Computed values

hybrid DFT (HSE06) run on zincblende BeTe finished: theoretical bandgap = 2.7 eV; vs experimental value: band gap = 2.8 eV (indirect)
DFT (r2SCAN) run on TiCrGe in I4/mmm, no. 139 finished: maximum local moment m_max = 2.81 μB, saturation magnetization = 0.00 T, magnitude of the spin polarisation P at the Fermi energy = 0.00 %, energy of the lowest non-ferromagnetic order relative to the ferromagnetic state = -281 meV per magnetic atom
DFT (r2SCAN) run on ScMg₂Si₂ in P3̄m1, no. 164 finished: average volume per atom = 21 Å³/atom
DFT (r2SCAN) run on CuAl2-type FeGe₂ finished: crystallographic density Dx = 7.77 g/cm³, energy relative to competing phases = 130 meV/atom, cohesive energy = 4.05 eV per atom, density of states at the Fermi energy = 0.15 per eV per atom; vs experimental value: density = 7.7 g/cm³ (tetragonal)
DFT (r2SCAN) run on CoSc₂VN₄ in C2/m, no. 12 finished: formation energy from the elements = -1.2 eV per atom
r²SCAN+U run on SrCoO2 in Fdd2 finished: theoretical direct band gap = 2.75 eV
DFT (r2SCAN) run on MgFeAg₂ in Pmma, no. 51 finished: formation energy from the elements = -0.1 eV per atom
r²SCAN+U run on MnScTiO₅ in Cmc2₁, no. 36 finished: average volume per atom = 12 Å³/atom
DFT (r2SCAN) run on Mg₇B in C2/m, no. 12 finished: net magnetic moment μ = 0.0 μB/atom
DFT (r2SCAN) run on Si₄C₄HCl in P3m1, no. 156 finished: theoretical bandgap = 2.0 eV
r²SCAN+U run on Ca₂VO₃ in P3̄m1, no. 164 finished: formation energy from the elements = -2.9 eV per atom
DFT (r2SCAN) run on Ca₃LaGaSb₄ in C2/m, no. 12 finished: average volume per atom = 31 Å³/atom
r²SCAN+U run on Cu5FeSc2Ga3AlO13 in P3m1 finished: theoretical bandgap = 1.5 eV
DFT (PBEsol) run on Z-phase CrTaN in P4/nmm, (001) surface, no spin finished: E_vac − EF = 2.8 eV
DFT (r2SCAN) run on Sr₂MgMn₂P₂O₂ in I4/mmm, no. 139 finished: average volume per atom = 17 Å³/atom
r²SCAN+U run on GdNiO₂ in C2/m, no. 12 finished: crystallographic density Dx = 6.41 g/cm³, energy relative to competing phases = 297 meV/atom
DFT (r2SCAN) run on GdTi₄Fe₅ in P4/mmm, no. 123 finished: incompressibility = 96 GPa
r²SCAN+U run on Cu₂Ni₅O₈ in P4/mnc, no. 128 finished: crystallographic density Dx = 6.29 g/cm³, energy relative to competing phases = 27 meV/atom
DFT (r2SCAN) run on rutile SnO₂(100) slab finished: specific surface energy = 1.5 J m⁻²
DFT (r2SCAN) run on scheelite ThGeO₄ finished: incompressibility = 189 GPa; vs experimental value: bulk modulus = 186 GPa (powder, synchrotron XRD in diamond-anvil cell)
DFT (r2SCAN) run on CaNdNi₆ in Pm, no. 6 finished: average volume per atom = 14 Å³/atom
DFT (r2SCAN) run on Nd₆Fe₂Ga in Immm, no. 71 finished: shear modulus μ = 19 GPa, elastic modulus (E) = 50 GPa
r²SCAN+rVV10 run on Ru₃AlSb₄ in P2/m, no. 10 finished: formation energy from the elements = -0.3 eV per atom
DFT (r2SCAN) run on LiSc₂O₃ in C2/m, no. 12 finished: incompressibility = 151 GPa